compound & space group & case & functional & remark & result & experiment \\
\hline
chalcopyrite copper gallium diselenide & - & (110) face, film thickness 7.9 Å & r²SCAN & - & ionization potential (IP) 5.29 eV & - \\
trigonal Ca$_{2}$SbCl & P3m1, No. 156 & - & PET-MAD-S 1.6 (machine-learned potential) & - & lowest optical-branch frequency at the BZ center (negative for an imaginary mode) 70.13 cm-1 & - \\
CdHgS2 & R3m & P substituting for S (next to 3 Cd and 1 Hg), 1 in 14 & DFT-LDA & doubtful & total magnetization of the cell 0.167 μ_B; maximum site-projected spin moment 0.054 μ_B & - \\
orthorhombic PbSiCSn & Pmm2, No. 25 & - & rev-vdW-DF2 & - & unit cell dimension a 3.126 Å; lattice parameter b 3.419 Å; lattice constant c 8.504 Å; density ρ 6.686 g/cm3; average nearest-neighbor distance 2.217 Å; average layer spacing d$_{avg}$ 8.504 Å & - \\
rhombohedral C (carbon) & R$\bar{3}$m, No. 166 & ultrathin sheet, thickness 1 layer & vdW-DF-cx & doubtful & vacuum work function 4.46 eV & C (P63/mmc): work function = 4.8 eV (film, 7 layers, Kelvin probe force microscopy in ultra-high vacuum) \\
trigonal NbSi$_{2}$C$_{3}$ & P3m1, No. 156 & - & RPBE & - & electronic DOS in a window of about ±0.4 eV centered on the Fermi energy 0.360 states/eV per atom & - \\
HfZrTi2O8 & C222 & - & GGA-PBEsol & - & mixing energy relative to HfTi$_{3}$O$_{8}$ and HfZr$_{3}$O$_{8}$ in the C222 structure 17.73 meV per atom & - \\
3R-MoSSe & R3m & sheet, 2 layers & DFT-LDA & doubtful & conduction band minimum below the vacuum level 5.11 eV & - \\
rhombohedral CoAg & R$\bar{3}$m, No. 166 & (10$\bar{1}$0) face, film thickness 4.6 Å & GGA-PBEsol & - & calculated electronic band gap 0.00 eV & - \\
monoclinic WSeS (tungsten sulfoselenide) & C2/m, No. 12 & ultrathin sheet, layer count 2 & GGA-PBE & - & conduction band minimum below the vacuum level 3.69 eV & - \\
α-germanium selenide & Pnma, No. 62 & ultrathin sheet, layer count 2 & rev-vdW-DF2 & - & ionization potential (IP) 4.70 eV & GeSe (orthorhombic (GeS-type, Pnma)): ionisation energy = 5.47 eV (photoemission) \\
trigonal Al$_{3}$PAs$_{2}$ & P3m1, No. 156 & neutral phosphorus vacancy, pure-element reservoirs, 24-atom supercell & revPBE+D3(BJ) & - & formation enthalpy 4.03 eV & - \\
Zr3TiO8 & I-42m & neutral O vacancy (3-fold site), 24-atom cell & GGA-PBEsol & - & mean outward NN displacement Δr around the defect -0.020 Å; maximum atomic displacement in the host lattice 0.169 Å & - \\
Mo3ReS8 & Pmm2 & Br substituting for S (site 1 of 4), 3.12% Br & vdW-DF-cx & - & electronic DOS in a window of about ±0.4 eV centered on the Fermi energy 0.301 states/eV per atom & - \\
trigonal InGa$_{5}$Al$_{2}$Se$_{8}$ & P3m1, No. 156 & - & SevenNet-l3i5+D3(BJ) (machine-learned potential) & - & Hill-averaged shear modulus G$_{H}$ 13.52 GPa; Hill-averaged Young's modulus 35.45 GPa; stiffness matrix element C11 77.34 GPa; stiffness matrix element C12 33.69 GPa; stiffness matrix element C13 11.91 GPa; stiffness matrix element C33 38.22 GPa & - \\
trigonal In$_{2}$GaAl$_{3}$N$_{6}$ & P31m, No. 157 & zinc replacing indium, site fraction 1/6 & GGA-PBE & - & unit cell dimension a 5.645 Å; lattice constant c 5.352 Å; average distance from the impurity site to the 4 nearest atoms 2.043 Å; change in average atomic volume -1.615 % & - \\